Computed values

When NbVBr6 [Fm-3m] (under an applied pressure of 2 GPa) is calculated with PET-OMat-S (machine-learned potential), the volume is 33.3 Å³/atom. We ran MACE-MPA-0 (machine-learned potential) on AgInSe2 [R-3m] and found that its volume is 23.1 Å³/atom. When AgInSe2 (I-42d) is measured, the volume is 27.00 Å³/atom (diffraction). When Sr2TeI2 [R-3m] is calculated with DFT (LDA), the volume is 38.6 Å³/atom. When BaCuTiH6 [F-43m] (+0.5% uniaxial strain parallel to [111]) is calculated with DFT-PBEsol, the volume is 11.9 Å³/atom. When WGaF6 [F-43m] is calculated with PBEsol+SOC, the volume is 18.1 Å³/atom. We ran TM on Cs2K3AuO2Te [P-4m2] and found that its volume is 33.3 Å³/atom. When MgV2O5 [Cmcm] (-1.2% uniaxial strain along [001]) is calculated with DFT-PBEsol, the volume is 12.5 Å³/atom. When IrRh7 [Fm-3m] is calculated with mBEEF, the volume is 13.5 Å³/atom. When NaLiSc2S4 [P3m1] (-3% biaxial strain in the (0001) plane) is calculated with DFT-HSE06, the volume is 18.4 Å³/atom. When Fr4CuBr3 [Cmmm] is calculated with DFT-r2SCAN, the volume is 52.0 Å³/atom. We ran DFT-PBEsol on B2 FeAl and found that its volume is 11.5 Å³/atom. Experiment gives FeAl (Pm-3m) a volume of 12.32 Å³/atom (diffraction). When KPrS2 [R-3m] is calculated with SevenNet-l3i5 (machine-learned potential), the volume is 28.7 Å³/atom. In the lab, KPrS2 (R-3m) shows a volume of 27.77 Å³/atom (302 K, diffraction). We ran PET-OMat-S (machine-learned potential) on FeIr4 [C2/m] and found that its volume is 13.8 Å³/atom. When In6N4PAs [P3m1] (at 2 GPa) is calculated with MACE-MPA-0 (machine-learned potential), the volume is 19.0 Å³/atom. When 2H-BaNiO3 [P63/mmc] (+1% biaxial strain in the (11-20) plane) is calculated with DFT-PBEsol, the volume is 13.1 Å³/atom. As measured, unstrained BaNiO3 (P63/mmc) has a volume of 13.20 Å³/atom (diffraction). We ran rev-vdW-DF2 on Zr4N4AtI3 [Fmm2] and found that its volume is 24.6 Å³/atom. We ran DFT-PBEsol on K2BaPtO4 [I-4m2] ((001) plane strained biaxially by -2%) and found that its volume is 16.6 Å³/atom. When Al13P2 [R-3m] is calculated with DFT-PBEsol, the volume is 24.3 Å³/atom. We ran PET-OMat-S (machine-learned potential) on Hf3Ti3GeSi2 [P-62m] and found that its volume is 17.5 Å³/atom. We ran MACE-MPA-0 (machine-learned potential) on CsRb3P2Br10 [Pmm2] (under an applied pressure of 1.5 GPa) and found that its volume is 34.6 Å³/atom. When RbGaHf2O6 [P4/mmm] ((110) plane strained biaxially by +1.5%) is calculated with MACE-MPA-0+D3(BJ) (machine-learned potential), the volume is 14.9 Å³/atom. When HfRuGe [Pnma] ((100) plane strained biaxially by -1%) is calculated with DFT-PBEsol, the volume is 16.0 Å³/atom. We ran DFT-r2SCAN on Cs3Na3As2 [P3m1] and found that its volume is 38.9 Å³/atom. We ran r²SCAN+D3(BJ) on C4H8Cl2N8Zn [P21/c] (under an applied pressure of 3 GPa) and found that its volume is 10.0 Å³/atom. In the lab, C4H8Cl2N8Zn (P21/c) at ambient pressure shows a volume of 12.12 Å³/atom (293 K, diffraction).